Computed values

PbSiO4 (I4_1md, No. 109) | r²SCAN (remark: doubtful: it includes the strain energy of another functional's geometry) | formation energy -1.76 eV per atom
Ge3STe2 (I4/mmm) | PBEsol | formation energy -0.09 eV per atom
LaAl2Zn2 (P-3m1, No. 164) | PBE+D3(BJ) | formation energy -0.07 eV per atom
La4CuAlO8 (C2/m, No. 12) | MACE-MPA-0 (machine-learned potential) | formation energy -3.08 eV per atom
Pb3SSe2 (Immm, No. 71) | PBE | formation energy -0.56 eV per atom
EuCrSi3 (P6_3mc, No. 186) | PBE+U | formation energy -0.32 eV per atom
Au2AgIn3Sn6 (Cm, No. 8) | PBEsol | formation energy -0.07 eV per atom
HfSiO4 (Cmmm) | MS2 (remark: doubtful: it includes the strain energy of another functional's geometry) | formation energy -2.87 eV per atom; vs experiment: HfSiO4 (I41/amd): formation enthalpy = -2050 kJ/mol, or -3.542 eV/atom (powder, 298 K, drop solution calorimetry)
In4GaP3Sb2 (R3m, No. 160) | vdW-DF2 | formation energy -0.12 eV per atom
Si3C2Ge (P3m1) | PBE | formation energy 0.20 eV per atom
LaInSc2O6 (R3) | PBE (remark: doubtful: it includes the strain energy of another functional's geometry) | formation energy -2.86 eV per atom
alpha-Ga2O3 | PBE | formation energy -1.79 eV per atom; vs experiment: Ga2O3 (C2/m): formation enthalpy = -1080 kJ/mol, or -2.24 eV/atom (298 K)
SiSn (Pm-3m) | RPBE (remark: doubtful: it includes the strain energy of another functional's geometry) | formation energy 0.52 eV per atom
PtRu3GeSi3 (Pm, No. 6) | LDA | formation energy -0.55 eV per atom
Cu2Pt (R32, No. 155) | MACE-MPA-0 (machine-learned potential) | formation energy -0.11 eV per atom
Ta2Nb3N5 (P-6m2) | PET-MAD-S 1.6 (machine-learned potential) | formation energy -1.37 eV per atom
GaAlSb2 (Ima2, No. 46) | PBE | formation energy -0.18 eV per atom
TaMoP2Cl2 (P-6m2) | LDA | formation energy -0.60 eV per atom
GaAl3P2As2 (P3m1, No. 156) | r²SCAN+D3(BJ) | formation energy -0.61 eV per atom
La4P2Se3 (P-6m2, No. 187) | PBE | formation energy -1.46 eV per atom
InGa2AlSb4 (P1, No. 1), P1 order with 56% unlike pairs | r²SCAN | formation energy -0.23 eV per atom
NiSn8Sb (C222) | LDA (remark: doubtful: it includes the strain energy of another functional's geometry) | formation energy -0.03 eV per atom
Li4Fe3NiO8 (R-3m) | PBE+U | formation energy -1.84 eV per atom
Na6CTe (P-6m2, No. 187) | PBE (remark: doubtful: it includes the strain energy of another functional's geometry) | formation energy 0.18 eV per atom